Measurements on PtMn (P4/mmm) find a band gap of 0 eV (metallic, no gap).
Task: estimate the HSE result for CuAu-I-type PtMn.
Answer: calculated band gap 0.0 eV

Q: What does HSE give for Mg2TlSbN4 (space group No. 31)?
A: The density ρ is 6.278 g/cm3, the ⟨dNN⟩ is 2.043 Å, the a is 6.903 Å, the b-axis lattice constant is 5.949 Å, the lattice constant c is 5.549 Å and the mean bond length between the Tl site and its 4 nearest neighbours is 2.243 Å.

Task: estimate the r²SCAN result for Ir4HgGa3 (space group P4/mmm).
Answer: formation energy per atom -0.1 eV/atom

Task: estimate the PET-MAD-S 1.6 (machine-learned potential) result for Zn3SnS4 (space group Pm-3m).
Answer: V/N 18 Å³ per atom

Q: What does GGA-PBEsol give for Mg2BO3F (space group R-3c)?
A: The elastic constant C33 is 83.17 GPa, the elastic constant C44 is 5.82 GPa and the Poisson's ratio (Hill) is 0.387.

When Co0.5Pd0.5 (alloy, Fm-3m) is measured, the ordered moment is 1.97 μB (for Co, magnetic diffuse neutron scattering).
Q: What does AM05 give for CoPd (space group No. 221)?
A: The density of electronic states g(E) within roughly 0.2 eV on either side of the Fermi level is 1.671 states/eV per atom, the average electron speed at the Fermi level is 2.345 10⁵ m/s, the spin polarisation near the Fermi level is -87.92 % and the maximum site-projected spin moment is 1.945 μB.

Task: estimate the LDA result for Ca2NiO3F (space group P4/nmm).
Answer: net spin moment 0.1 Bohr magnetons per atom

Q: What does LDA give for Fe2Ga2S5 (space group P-3m1) (remark: not the ground state; doubtful)?
A: The V/N is 16 Å³ per atom.

Task: estimate the GW (G₀W₀@r2SCAN) result for La2ScInO6 (space group C2/m).
Answer: calculated band gap 5.9 eV

Q: What does HSE give for In3VO7 (space group No. 160) (under biaxial strain of +2% in the (0001) plane)?
A: The V/N is 15 Å³ per atom.

Q: What does r²SCAN give for FePt3Ni2 (space group P-1) (P-1 order)?
A: The formation energy per atom is -0.2 eV/atom.

Q: What does GGA-PBEsol give for RuPd8 (space group No. 139)?
A: The elastic constant C33 is 263.8 GPa, the elastic constant C44 is 99.47 GPa, the maximum site-projected spin moment is 1.493 μB, the Poisson's ratio (Hill) is 0.348, the longitudinal wave speed cL in a polycrystal is 4.987 km/s and the polycrystalline shear wave velocity is 2.405 km/s.